When AgF₆HgLi₂ (#1) is calculated with HSE06, the calculated band gap is 2.84 eV.
We ran HSE06 on tin monosulfide (SnS) (#83) and found that its calculated band gap is 1.19 eV. In experiments on SnS (alpha-SnS, orthorhombic Pnma), the band gap is 1.05 eV.
We ran r2SCAN on Ca₂Ga₄Ir₃Mg (#115) and found that its calculated band gap is 0.00 eV.
We ran r²SCAN+U on CsAlVO(PO₄)₂·H₂O (#14) and found that its calculated band gap is 2.63 eV.
When HoK₂O₈PW (#73) is calculated with HSE06 (remark: 4f levels left out), the calculated band gap is 6.20 eV.
We ran HSE06 on calcium-ferrite-type CaCo₂O₄ and found that its calculated band gap is 3.55 eV.
When BaFeO₆Te (#149) is calculated with HSE06, the calculated band gap is 1.51 eV.
We ran r2SCAN on AlPO4 (Cmcm) and found that its calculated band gap is 6.14 eV. In the lab, AlPO4 (phase not stated) shows an optical gap of 8.1 eV.
When BaBeLa₂O₅ (#14) is calculated with HSE06, the calculated band gap is 5.41 eV.
We ran HSE06 on C₁₅H₁₁BrF₃NO₂S (#4) and found that its calculated band gap is 4.66 eV.
We ran HSE06 on Ag2Pd3Te8 (C2/m) and found that its calculated band gap is 0.00 eV.
We ran r²SCAN+rVV10 on KCeTeBr2 (Cmcm) and found that its calculated band gap is 0.41 eV.
We ran HSE06 on CuKS₃Th (#63) and found that its calculated band gap is 2.99 eV. In the lab, it shows a band gap of 2.95 eV (optical measurement).
When C₁₃H₂₂SSi₂ (#2) is calculated with r²SCAN+rVV10, the calculated band gap is 2.21 eV.
When InTe₂Y (#160) is calculated with HSE06, the calculated band gap is 0.32 eV.
When LaNp₃O₁₂Rb₄ (#229) is calculated with r2SCAN, the calculated band gap is 0.62 eV.
We ran HSE06 on Ce₃PaRb₄S₈ (#166) and found that its calculated band gap is 0.00 eV.
When N₅NpTh₂ (#15) is calculated with HSE06, the calculated band gap is 1.91 eV.
When C₁₀H₈MnN₁₄ (#2) is calculated with HSE06, the calculated band gap is 2.84 eV.
We ran HSE06 on C₃₀H₃₂N₂ (#2) and found that its calculated band gap is 4.73 eV.
We ran r2SCAN on Al₂Ir₂PdZnZr₃ (#38) and found that its calculated band gap is 0.00 eV.
We ran HSE06 on H₃KO₆P₂ (#14) and found that its calculated band gap is 7.36 eV.
When C₂H₄LiO₅P (#14) is calculated with HSE06, the calculated band gap is 7.03 eV.
We ran HSE06 on As₂CeCs₂O₆ (#12) and found that its calculated band gap is 2.51 eV.